First-principles data

Task: estimate the DFT-r2SCAN result for Sb on the Mg site (Sb_Mg) (next to 1 S and 3 Te) in Mg3S2Te (space group P3m1, No. 156) (substituted fraction x = 1/12) (remark: doubtful: the moment doesn't fit the electron count, so bands are partly filled on this k-mesh).
Answer: calculated largest E_g near the Fermi energy 0.755 eV and calculated gap between the highest occupied and lowest unoccupied levels 0.000 eV

Q: What does DFT-r2SCAN give for a neutral missing Al atom (V_Al) (site 2 of 2) in ScInAl2O6 (space group R3, No. 146) (40 atoms per supercell)?
A: The calculated largest E_g near the Fermi energy is 3.470 eV and the calculated gap between the highest occupied and lowest unoccupied levels is 0.464 eV.

Q: What does DFT (LDA) give for Au on the Zn site (Au_Zn) in zinc silicon nitride (space group Cm, No. 8) (ε_biaxial = +3%, strain plane (11-20) in the ordered-cell basis, Au doping level 25%) (remark: doubtful: the moment doesn't fit the electron count, so bands are partly filled on this k-mesh)?
A: The calculated largest E_g near the Fermi energy is 0.519 eV and the calculated gap between the highest occupied and lowest unoccupied levels is 0.000 eV.

Q: What does HSE06@PBE give for K2NiF4-type Rb2MgF4?
A: The calculated largest E_g near the Fermi energy is 8.705 eV and the calculated gap between the highest occupied and lowest unoccupied levels is 8.705 eV.

Q: What does PBE+D3 give for a neutral Zn vacancy in CdZnO2 (space group R3m) (28-atom cell) (remark: doubtful: the moment doesn't fit the electron count, so bands are partly filled on this k-mesh)?
A: The calculated largest E_g near the Fermi energy is 0.393 eV and the calculated gap between the highest occupied and lowest unoccupied levels is 0.000 eV.

Q: What does PBE0@PBE give for matlockite-type BaFI (space group P4/nmm)?
A: The calculated largest E_g near the Fermi energy is 5.607 eV and the calculated gap between the highest occupied and lowest unoccupied levels is 5.607 eV.

Q: What does DFT (LDA) give for ordered Cd0.5Zn0.5S0.5Se0.5 (space group Pmm2, No. 25)?
A: The calculated largest E_g near the Fermi energy is 0.668 eV and the calculated gap between the highest occupied and lowest unoccupied levels is 0.668 eV.
As measured, Cd0.5Zn0.5S0.5Se0.5 (wurtzite, P63mc) has a band gap of 2.45 eV (film, 300 K, optical transmission).

Q: What does WC give for a neutral Ga vacancy (site 2 of 5) in Ga5AlP4As2 (space group P3m1) (36-atom cell) (remark: doubtful)?
A: The calculated largest E_g near the Fermi energy is 0.788 eV.

Task: estimate the PBE0 result for ordered Hg0.8Zn0.2Se (space group Cm, No. 8).
Answer: calculated largest E_g near the Fermi energy 0.492 eV and calculated gap between the highest occupied and lowest unoccupied levels 0.492 eV

Task: estimate the DFT-r2SCAN result for ordered W0.5Mo0.5S2 (space group P-6m2, No. 187).
Answer: calculated largest E_g near the Fermi energy 0.953 eV and calculated gap between the highest occupied and lowest unoccupied levels 0.953 eV
In the lab, W0.5Mo0.5S2 (alloy, P63/mmc) shows a band gap of 1.4 eV (photoluminescence at ambient conditions).

Q: What does DFT-PBEsol give for In substituting for Zn (site 3 of 3) in Zn6Te5Se (space group P31m) (16.7% In)?
A: The calculated largest E_g near the Fermi energy is 0.607 eV and the calculated gap between the highest occupied and lowest unoccupied levels is 0.000 eV.

Task: estimate the HSE06@PBE result for a neutral missing Se atom (V_Se) (site 3 of 3) in ordered GaSe0.75S0.25 (space group P3m1, No. 156) (32 atoms per supercell).
Answer: calculated largest E_g near the Fermi energy 0.776 eV and calculated gap between the highest occupied and lowest unoccupied levels 0.776 eV

Task: estimate the DFT-PBEsol result for In on the Si site (In_Si) in ordered Ge0.5Si0.5O2 (space group P21/c, No. 14) (x_In = 25%).
Answer: calculated largest E_g near the Fermi energy 2.354 eV and calculated gap between the highest occupied and lowest unoccupied levels 0.000 eV

Q: What does HSE06@PBE give for a neutral missing Te atom (V_Te) (next to 3 W) in ordered W0.5Mo0.5Te2 (space group P-6m2, No. 187) (24 atoms per supercell) (remark: doubtful: the step to a band edge, which was taken from another method's bands, may not hold here)?
A: The calculated largest E_g near the Fermi energy is 0.684 eV and the calculated gap between the highest occupied and lowest unoccupied levels is 0.684 eV.

Task: estimate the GLLB-SC result for ordered W0.5Mo0.5S1.5Te0.5 (space group P3m1, No. 156).
Answer: calculated largest E_g near the Fermi energy 0.745 eV and calculated gap between the highest occupied and lowest unoccupied levels 0.745 eV

Task: estimate the TPSS result for a substitutional Ga atom (Ga_Si) (site 2 of 4) in silicon (space group C2/m, No. 12) (x_Ga = 3.12%).
Answer: calculated largest E_g near the Fermi energy 0.457 eV and calculated gap between the highest occupied and lowest unoccupied levels 0.000 eV
In experiments on undoped Si (diamond-type), the band gap is 1.1 eV (indirect).